Simulation summary

At the DFT (LDA) level, monoclinic AgAlSiTe2Se2 (space group C2) (C2 site ordering, fraction of unlike pairs = 100%) shows a theoretical electronic band gap of 1.48 eV.

According to DFT-HSE06, orthorhombic chrome carbide has a theoretical electronic band gap of 0.00 eV. When Cr3C2 (Pnma) is measured, the band gap is 0 eV (metallic, no gap).

According to DFT-HSE06, rhombohedral In3Al2P4As (space group R3m) has a theoretical electronic band gap of 1.63 eV.

At the DFT-PBEsol level, tetragonal CdHg4Se2Te3 (space group I-4m2) shows a theoretical electronic band gap of 0.00 eV.

According to SCAN+rVV10, Co5Ge (space group P-3m1) (at 10 GPa) has a theoretical electronic band gap of 0.00 eV.

According to DFT-HSE06, Zr2Mo2C3N (space group R-3m) has a theoretical electronic band gap of 0.00 eV.

According to DFT-HSE06, tetragonal CsRbCa2Sb2 (space group P4mm) has a theoretical electronic band gap of 2.12 eV.

At the DFT (LDA) level, rhombohedral Sr8Ir4CoPt3 (space group R3m) shows a theoretical electronic band gap of 0.00 eV.

According to DFT-HSE06, NaSnAs (space group P63mc) has a theoretical electronic band gap of 0.68 eV. In the lab, it shows a band gap of 0.65 eV (powder, diffuse reflectance).

At the HSE12s level, hexagonal zirconium monoxide (at 5 GPa) shows a theoretical electronic band gap of 0.00 eV.

At the LDA+U+SOC level, rhombohedral strontium manganite (SrMnO3) (space group R-3c) (remark: not the ground state) shows a theoretical electronic band gap of 0.00 eV. In experiments on SrMnO3 (4H hexagonal perovskite, P63/mmc), the band gap is 2.5 eV (film, UV-Vis transmission).

At the LAK level, orthorhombic TaNb2VN4 (space group Pmm2) (at 9 GPa) shows a theoretical electronic band gap of 0.00 eV.

According to DSH, trigonal MgZn2O3 (space group P3m1) (-1.2% axial strain in the [11-20] direction) has a theoretical electronic band gap of 4.43 eV. Experimentally, MgZn2O3 (alloy, P63mc) has a band gap of 3.99 eV (film, optical transmission).

At the LDA+SOC level, tetragonal MgRh2CoC (space group P4/mmm) shows a theoretical electronic band gap of 0.00 eV.

According to DFT-PBEsol, antifluorite dimagnesium carbide (biaxially strained by -0.75% in the (001) plane) has a theoretical electronic band gap of 0.66 eV.

At the HSE12 level, orthorhombic Ba2SrY3Ag3Al3 (space group Imm2) (at the lattice parameters of Ba2SrY3Ag3In3) shows a theoretical electronic band gap of 0.00 eV.

According to PBEsol+U, triclinic CaNbVO6 (space group P1) has a theoretical electronic band gap of 2.79 eV.

At the DFT-HSE06 level, tetragonal Ti5In4Ga (space group P4/mmm) shows a theoretical electronic band gap of 0.00 eV.

At the DFT-HSE06 level, tetragonal Zr3NbCN3 (space group P4/mmm) shows a theoretical electronic band gap of 0.00 eV.

According to DFT-HSE06, tetragonal OsNi6Cu (space group P4/mmm) has a theoretical electronic band gap of 0.00 eV.

According to evGW0@r2SCAN, tetragonal NaNbWO6 (space group P-421m) has a theoretical electronic band gap of 4.16 eV.

At the DFT-HSE06 level, Na2LiSbS4 (space group I-4) shows a theoretical electronic band gap of 3.30 eV.

According to optPBE-vdW, monoclinic MgSn3PbSe5 (space group Cm) (uniaxial [001] strain of +1%, laterally clamped) has a theoretical electronic band gap of 0.26 eV.

At the DFT-HSE06 level, orthorhombic AgCNS (space group Pnnm) (+2% uniaxial strain along [001], other dimensions held) shows a theoretical electronic band gap of 3.57 eV. Measurements on AgCNS (C2/c) find a band gap of 3.4 eV (powder, nanostructure, diffuse reflectance).